Computed values

[DFT-r2SCAN] Sr2YbReO6 [Fm-3m]: absorption cross section per unit volume of a small sphere in water from 400 to 700 nm = 4.2 μm²/μm³, absorption cross section per unit volume of a small sphere in water from 700 to 1350 nm = 13 μm²/μm³
[DFT-r2SCAN] Ca2Pt5P2 [P4/mmm]: Bader partial charge averaged over Ca sites = 1.41 e, Bader partial charge averaged over Pt sites = -0.52 e, Bader partial charge averaged over P sites = -0.10 e
[DFT-r2SCAN] Y2AgAl3 [Cm]: formation enthalpy = -0.5 eV atom⁻¹
[DFT-r2SCAN] LaIr6Ge6 [P6/mmm]: formation enthalpy = -0.3 eV atom⁻¹
[DFT-r2SCAN] NdMoBO6 [P21/c]: Bader partial charge averaged over Nd sites = 2.35 e, Bader partial charge averaged over Mo sites = 2.77 e, Bader partial charge averaged over B sites = 2.44 e, Bader partial charge averaged over O sites = -1.26 e
[r2SCAN + spin-orbit coupling] KMgCl3 [P4/mbm]: VB spin splitting = 0.00 meV, α (VB spin splitting) = 0.00 eV Å, conduction-band spin splitting Δc = 0.00 meV, conduction-band spin-splitting coefficient α = 0.00 eV Å
[DFT-r2SCAN] Sr2ZrF8 [I-42m]: NN Zr–F separation = 2.02 Å, NN Sr–F separation = 2.34 Å
[DFT-r2SCAN] BaIr2 [P6/mmm] (remark: metallic, and in good metals electrons carry most of the heat): B/G ratio = 2.96, longitudinal wave velocity = 3.63 km s⁻¹, S-wave velocity VS = 1.75 km s⁻¹, mean acoustic wave velocity = 1.97 km s⁻¹, Debye temperature TD = 198 K, lower limit of lattice thermal conductivity = 0.45 W/m·K [observed: BaIr2 (Fd-3m): Debye temperature 147 K (polycrystal, calorimetric, T³ term of the low-temperature heat capacity)]
[DFT-r2SCAN] MoPd6Pt [Amm2]: magnetic moment per atom = 0.0 μ_B/atom
[DFT-r2SCAN] CuScS2 [C2/m]: energy separation between the two highest valence bands = 0.00 eV
[r2SCAN+U shifted to the HSE06 gap] CoSn(BO3)2 [R-3]: refractive index at 589 nm (E ⊥ c) = 1.88, refractive index along the c axis at 589 nm = 1.79
[DFT-r2SCAN] CaAu3 [P63/mmc]: interband ε2 at 0.5 eV = 109, interband ε2 at 0.75 eV = 62, interband ε2 at 1 eV = 29, interband ε2 at 1.25 eV = 19, interband ε2 at 1.5 eV = 13, interband ε2 at 2 eV = 8.7
[DFT-r2SCAN] tetragonal LiNH2: B/G ratio = 1.74, longitudinal wave velocity = 6.44 km s⁻¹, S-wave velocity VS = 3.68 km s⁻¹, mean acoustic wave velocity = 4.09 km s⁻¹, Debye temperature TD = 613 K, lower limit of lattice thermal conductivity = 1.9 W/m·K
[DFT-HSE06] HgTeF6 [P-31c]: calculated E_gap = 2.9 eV
[DFT-r2SCAN] Ti3Mo2Pd [P4/mmm]: plasma energy = 4.65 eV, vF,rms = 3.68 ×10⁵ m/s, interconnect figure of merit ρλ = 9.04 ×10⁻¹⁶ Ω m², minimum plasma energy ħω_p = 3.73 eV, maximum Drude plasma frequency = 5.04 eV, resistivity × MFP along the best axis = 7.65 ×10⁻¹⁶ Ω m²
[DFT-HSE06] RaCoCm2S5 [I4/mcm]: calculated E_gap = 1.9 eV